DFT results

| compound | space group | case | observed | theory | remark | result |
|---|---|---|---|---|---|---|
| Ni3Sn4 | C2/m | at 6 GPa | - | WC | - | DOS within ~0.2 eV of E<sub>F</sub> 0.403 states/eV per atom |
| TiTa<sub>7</sub>Al<sub>2</sub>C<sub>6</sub> (titanium tantalum aluminum carbide) | P3m1 | - | - | r2SCAN meta-GGA | - | DOS within ~0.4 eV of E<sub>F</sub> 0.244 states/eV per atom |
| TiNiSi<sub>4</sub> (titanium nickel silicide) | P2/c | pressure: 5 GPa | - | DFT (PBEsol) | - | maximum first-shell bond length around titanium 2.635 Å; volume change -3.821 % |
| Sc<sub>3</sub>AlN<sub>4</sub> (scandium aluminum nitride) | Cmmm | - | - | RPBE | doubtful: it includes the strain energy of another functional's geometry | total energy with respect to the I4/mmm-ordered phase -16.71 meV per atom |
| In<sub>4</sub>TeSe<sub>2</sub>S | - | ultrathin sheet | - | r2SCAN meta-GGA | - | a-axis lattice constant 4.078 Å; b 7.036 Å; avg. NN distance r<sub>NN</sub> 2.635 Å; vertical height h between the lowest and highest atoms 5.553 Å |
| SnTiO<sub>3</sub> (tin titanium oxide) | Amm2 | - | - | DFT (PBE) | - | cell volume per atom 13.1 Å³/atom |
| NbCrCSi | R3m | pressure: 4.5 GPa | - | LAK | - | magnetization M 0.52 Bohr magnetons per atom |
| Al<sub>3</sub>PAs<sub>2</sub> | P3m1 | - | - | PBE+D3(BJ) | without LO-TO splitting | highest optical phonon frequency at Γ 435 cm^-1 |
| Li2O | Fm-3m | - | volume = 8.19 Å³/atom (diffraction) | r2SCAN+D3(BJ) | - | cell volume per atom 8.0 Å³/atom |
| RuPdIr2Ge4 | Pm | - | - | SevenNet-0 (machine-learned potential) | doubtful: it relaxed to a cell whose proportions differ from the given one's by over 8% | enthalpy of formation -0.39 eV per atom |
| KTlBr<sub>2</sub> (potassium thallium bromide) | P-3m1 | - | - | DFT (PBE) | - | cell volume per atom 38.4 Å³/atom |
| MnNi3F8 | P2/m | -0.8% biaxial strain in the (001) plane | - | DFT (PBEsol) | - | cell volume per atom 11.2 Å³/atom |